First-principles data

CoPtNi2 in P4mm | optB88-vdW | electronic density of states near the Fermi level (within about 0.2 eV) 1.306 states/eV per atom | average electron speed at the Fermi level 2.737 10⁵ m/s | spin polarisation near the Fermi level -66.73 % | largest local spin magnetic moment μ<sub>spin</sub> 1.717 μB
trigonal TiTaW in P3m1, #156 | EAM (force field) | bulk modulus 175 GPa
monoclinic ordered Cd<sub>0.4</sub>Hg<sub>0.6</sub>S<sub>0.2</sub>Te<sub>0.8</sub> in Cm, #8, (010) slab, 9.0 Å film | optPBE-vdW | calculated band gap 0.93 eV
Bi4Si3O12 in I-43d, Ir substituting for Si, 1 in 6 | HSE (remark: doubtful) | calculated largest gap near E<sub>F</sub> 2.465 eV [expt.: undoped Bi4Si3O12 (I-43d): optical gap = 4.35 eV (single crystal, transmission cut-off wavelength)]
L21 YAg<sub>2</sub>In, (110) slab, 9.7 Å film | MS-PBEl (remark: doubtful: it includes the strain energy of another functional's geometry) | surface energy per unit area 1.04 J/m²
monoclinic MnIrCl<sub>6</sub> in C2, #5, two-dimensional crystal, 2 layers | HLE17 | magnetic moment per atom 0.50 μB per atom
hexagonal AgAlO<sub>2</sub> (silver aluminium oxide) in P6<sub>3</sub>/mmc, #194, Cr-for-Ag substitution (Cr<sub>Ag</sub>), 1 in 8 | LDA (remark: doubtful: the run may have ended in a false, metastable or unconverged electronic or spin state) | total magnetic moment per cell 0.000 μB | largest local spin magnetic moment μ<sub>spin</sub> 0.000 μB
orthorhombic CsNaTiO<sub>3</sub> in Cmcm, #63, P-for-O substitution (P<sub>O</sub>) (6-fold site), 1 in 18 | HSE | calculated largest gap near E<sub>F</sub> 1.611 eV | calculated energy gap between occupied and unoccupied states 1.611 eV | total magnetic moment per cell 1 μB | largest local spin magnetic moment μ<sub>spin</sub> 0.491 μB
orthorhombic Y<sub>3</sub>AuZn<sub>2</sub>Al<sub>2</sub>Ga in Amm2, #38 | GGA-PBEsol | electronic density of states near the Fermi level (within about 0.4 eV) 0.490 states/eV per atom | enthalpy of mixing ΔH<sub>mix</sub> from the P-62m end members Y<sub>3</sub>AuZn<sub>2</sub>Al<sub>3</sub> and Y<sub>3</sub>AuZn<sub>2</sub>Ga<sub>3</sub> -3.035 meV atom⁻¹
orthorhombic NbWB in Cmcm, #63, (100) slab, 8.1 Å film | GGA-PBEsol | calculated band gap 0.00 eV
tetragonal CoPdP in P4/nmm, #129 | r²SCAN | lattice parameter along the a axis 3.584 Å | length of lattice vector c 5.800 Å | density 8.752 g/cm³ | mean nearest-neighbour (NN) spacing 2.238 Å | shortest interatomic distance 2.197 Å
rhombohedral NbPo<sub>2</sub>H in R3m, #160, two-dimensional crystal, 2 layers | rVV10 | calculated minimum direct band gap 1.202 eV